Simulation summary

Formula & Symmetry & Functional & Atomic volume [Å³/atom] & measured \\
\hline
InBN2 & P-3m1 & DFT (PBEsol) & 12.7 & - \\
tetragonal zinc titanium nitride & I$\bar{4}$2d, tetragonal & MACE-MPA-0 (machine-learned potential) & 12.3 & - \\
monoclinic Sb$_{2}$STe$_{2}$ & P2/m, monoclinic & HSE06+D3 & 29.9 & - \\
orthorhombic molybdenum mononitride & Pnma, orthorhombic & r2SCAN meta-GGA & 10.1 & MoN (P63mc): volume 10.01 Å³/atom (diffraction) \\